## ScAgSe2 (I-42d), in the AgInSe2 lattice
MS-PBEl results
theoretical Eg^dir: 2.156 eV

## Hg2Pb2S3Se (R-3m)
r2SCAN results
theoretical electronic band gap: 0.00 eV

## Na2CsH3 (Immm)
RPA@r2SCAN results
formation energy from the elements: -0.30 eV per atom

## Ni5Cr (P-62m)
HISS results
mean density of states in a window of roughly ±0.2 eV centred on EF: 0.323 states/eV per atom
spin polarization near EF: -39.90 %
maximum local spin moment: 3.646 Bohr magnetons

## NaLaOSe (P4/nmm)
DD-RSH-CAM+SOC results
theoretical electronic band gap: 4.18 eV

## Cd2PbSSe2 (P3m1)
MACE-MPA-0 (machine-learned potential) results
average volume per atom: 24.7 Å^3/atom

## Bi2InTlS4 (R-3m), 2/2 superlattice
PET-OMat-S (machine-learned potential) results
formation energy from the elements: -0.39 eV per atom

## NiPdZn2 (P4/mmm)
HISS results
average volume per atom: 12.9 Å^3/atom

## PbLaSOCl (Pm)
r2SCAN results
direction-averaged hole mass mh (harmonic mean): 2.256 m₀
frequency of the highest optical mode at Γ in the computed cell: 429.6 1/cm

## InTl3K2Cl6 (C2)
HSE06 results
theoretical electronic band gap: 3.61 eV

## ZnHg4Se5 (R3m)
PET-OMat-S (machine-learned potential) results
formation energy from the elements: -0.28 eV per atom

## fluorite-type NiSi2, +3% strain applied along the [110] axis
optB88-vdW results
remark: without LO-TO splitting
highest-frequency Γ mode without LO–TO splitting: 319 1/cm

## KSePTe (Cc)
r2SCAN results
theoretical electronic band gap: 1.39 eV

## InBiSb2Te6 (R3m)
LDA results
average volume per atom: 30.9 Å^3/atom

## ThCdAg2Te4 (P2/m)
PET-MAD-S 1.6 (machine-learned potential) results
average volume per atom: 29.3 Å^3/atom

## Pb2NaKBr6 (R3)
LDA results
remark: doubtful
⟨ε∞⟩: 4.249
n∞ (orientational average): 2.061
birefringence (ne − no): 0.019

## In4Ag2Sc (P4/mmm)
HSE06 results
formation energy from the elements: -0.23 eV per atom

## GaCo2Ti (Fm-3m), under biaxial strain of +1.5% in the (001) plane
LDA results
mean density of states in a window of roughly ±0.2 eV centred on EF: 0.841 states/eV per atom
⟨vF⟩: 2.309 10⁵ m/s
spin polarization near EF: 7.38 %
maximum local spin moment: 0.226 Bohr magnetons
strain energy: 2.056 meV/atom
average in-plane stress (σxx + σyy)/2 (tensile > 0): 2.187 GPa

## PdPtNb2 (I4/mmm)
LDA results
mean density of states in a window of roughly ±0.2 eV centred on EF: 0.673 states/eV per atom
⟨vF⟩: 5.646 10⁵ m/s

## pyrite-type RuS2, P = 6 GPa
LDA results
average volume per atom: 13.9 Å^3/atom
experimental value: RuS2 (Pa-3) at ambient pressure: volume 14.72 Å³/atom (diffraction)

## InTa3 (P4/mmm), +2.4% strain applied along the [001] axis
PBEsol results
electron-phonon resistivity at 300 K: 26.1 μΩ cm

## WTiTa (Imma)
EAM (force field) results
lowest optical phonon frequency at Γ (imaginary shown as negative): -86.58 1/cm

## SrCaS2 (P4/mmm), +1.5% biaxial strain in the (001) plane
r2SCAN results
strain energy: 4.494 meV/atom
average in-plane stress (σxx + σyy)/2 (tensile > 0): 1.922 GPa

## CaO (Cmcm)
LDA results
average volume per atom: 14.1 Å^3/atom
experimental value: CaO (Fm-3m): volume 13.97 Å³/atom (293 K, diffraction)